Computed values

rhombohedral GaFeBi2O6 [R3]
functional: DFT (PBEsol)
atomic volume: 12.2 Å³/atom

monoclinic Zr2Hf2S7Se [Cm]
functional: PET-MAD-S 1.6 (machine-learned potential)
atomic volume: 23.9 Å³/atom

hexagonal MoVNb2Ta2N6 [P-6], ε_[0001] = +2%, uniaxial
functional: r2SCAN meta-GGA
atomic volume: 11.1 Å³/atom

tetragonal Sn2AlGaMn2 [P4mm], ferromagnetic
functional: DFT (PBE)
atomic volume: 17.7 Å³/atom

rhombohedral Ga2TeSe [R3m]
functional: PBE+D3(BJ)
atomic volume: 27.2 Å³/atom

InGaN2 [P3m1], at 8 GPa
functional: DFT (PBE)
atomic volume: 13.2 Å³/atom

orthorhombic Ba2OI2 [Cmmm], ε_[010] = -1%, uniaxial
functional: DFT (PBE)
atomic volume: 35.9 Å³/atom

tetragonal MnNbN [I41md], biaxial ε_∥ = +1%, (001) plane
functional: DFT (PBEsol)
atomic volume: 11.4 Å³/atom

orthorhombic LaCsSi4 [Pmmm]
functional: PET-MAD-S 1.6 (machine-learned potential)
atomic volume: 28.7 Å³/atom

MAX-phase GaV2N, ε_[0001] = -2%, uniaxial
functional: CHGNet 0.3.0 (machine-learned potential)
atomic volume: 11.8 Å³/atom

orthorhombic Ni3Tm2Ge5 [Ibam]
functional: DFT (PBE)
atomic volume: 16.4 Å³/atom

orthorhombic nickel diantimonide [Pnnm]
functional: DFT (PBEsol)
atomic volume: 21.5 Å³/atom
experimental value: volume = 19.00 Å³/atom (diffraction)

rhombohedral Cu3InO2 [R-3m]
functional: SevenNet-l3i5 (machine-learned potential)
atomic volume: 15.5 Å³/atom

monoclinic ZnCdS2 [Pm], biaxial ε_∥ = +0.75%, (001) plane
functional: PET-OMat-S (machine-learned potential)
atomic volume: 23.3 Å³/atom

rhombohedral AlGaP2 [R3m], biaxial ε_∥ = +3%, (11-20) plane
functional: MACE-MPA-0 (machine-learned potential)
atomic volume: 21.6 Å³/atom

rhombohedral NbTa2Hf2C5 [R-3m], biaxial ε_∥ = +2%, (0001) plane
functional: DFT (PBE)
atomic volume: 11.9 Å³/atom